{"formula": "Cs4ZnP2", "sg": "R-3m", "case": "-0.8% (0001) biaxial strain", "xc": "DFT (PBEsol)", "remark": "without LO-TO splitting", "highest Γ-point phonon frequency [cm⁻¹]": 409}
{"formula": "BaHgAsH", "sg": "P4/nmm", "case": "-0.5% (001) biaxial strain", "xc": "PET-MAD-S 1.6 (machine-learned potential)", "mean atomic volume [Å³/atom]": 23}
{"formula": "B2CSe", "sg": "I-42d", "xc": "PET-OMAD-S (machine-learned potential)", "remark": "without LO-TO splitting", "highest Γ-point phonon frequency [cm⁻¹]": 954}
{"formula": "YNi3Mn2", "sg": "P6/mmm", "xc": "HSE06 hybrid DFT", "remark": "without LO-TO splitting", "highest Γ-point phonon frequency [cm⁻¹]": 293}
{"formula": "SrZrN2", "sg": "R-3m", "xc": "vdW-DF2", "mean atomic volume [Å³/atom]": 16}
{"formula": "Cu3N", "sg": "Pm-3m", "case": "+2.25% biaxial strain in the (001) plane", "xc": "PET-OMat-S (machine-learned potential)", "remark": "without LO-TO splitting", "highest Γ-point phonon frequency [cm⁻¹]": 678, "measured": "Cu3N (cubic anti-ReO3, Pm-3m): highest zone-centre phonon 629.1 cm⁻¹ (film, FTIR reflectivity and transmissivity)"}
{"formula": "Ga2Al5InN8", "sg": "Pm", "xc": "BEEF-vdW", "average electron effective mass [m_0]": 0.25}
{"formula": "AgAlSe2", "sg": "Pmn2_1", "xc": "HSE06 hybrid DFT", "remark": "doubtful: it includes the strain energy of another functional's geometry", "E_f [eV per atom]": -0.7}
{"formula": "1T-TaS2", "xc": "TM", "calculated energy gap [eV]": 0.0}
{"formula": "MgZn5TeSSe4", "sg": "Cm", "xc": "r2SCAN+D3(BJ)", "average electron effective mass [m_0]": 0.15}
{"formula": "MgHg2SSe2", "sg": "Immm", "xc": "PET-MAD-S 1.6 (machine-learned potential)", "mean atomic volume [Å³/atom]": 22}
{"formula": "Hf3TaC4", "sg": "Pmmm", "xc": "r2SCAN meta-GGA", "calculated energy gap [eV]": 0.0}